Crystal & Space group & experiment & Functional & Volume [Å³ per atom] \\
\hline
lithium niobium oxide (Li$_{5}$NbO$_{5}$) & C2/c, monoclinic & - & DFT-r2SCAN & 10 \\
tin niobium oxide (SnNb$_{3}$O$_{6}$) & P6$_{3}$/mcm, hexagonal & - & DFT-r2SCAN & 14 \\
fluorite CdF$_{2}$ & Fm-3m, cubic & volume 13.03 Å³/atom (diffraction) & DFT-r2SCAN & 13 \\
lanthanum beryllium chromium sulfide (La$_{3}$BeCrS$_{7}$) & P6$_{3}$, hexagonal & - & DFT-r2SCAN & 22 \\
Mg2C3 & Pnnm & - & DFT-r2SCAN & 13 \\
Ag1 Sb1 Te2 & R-3m, rhombohedral & Ag1 Sb1 Te2 (P4/mmm): volume 27.91 Å³/atom (293 K, diffraction) & r2SCAN+rVV10 & 28 \\
Ba1 Na1 O7 Sc1 Si2 & P2$_{1}$/m, monoclinic & volume 13.35 Å³/atom (diffraction) & DFT-r2SCAN & 13 \\
As1 Se1 Th1 & P4/nmm, tetragonal & - & DFT-r2SCAN & 24 \\
Cd1 O4 Se1 & Pmn2$_{1}$, orthorhombic & - & DFT-r2SCAN & 14 \\
lanthanum tin oxide (La$_{2}$SnO$_{2}$) & I4/mmm, tetragonal & - & DFT-r2SCAN & 24 \\
barium gadolinium iron oxide (BaGdFe$_{2}$O$_{5}$) & Pmma, orthorhombic & volume 13.10 Å³/atom (diffraction) & r2SCAN+U & 13 \\
molybdenum selenide (Mo$_{9}$Se$_{11}$) & P6$_{3}$/m, hexagonal & volume 23.29 Å³/atom (293 K, diffraction) & DFT-r2SCAN & 24 \\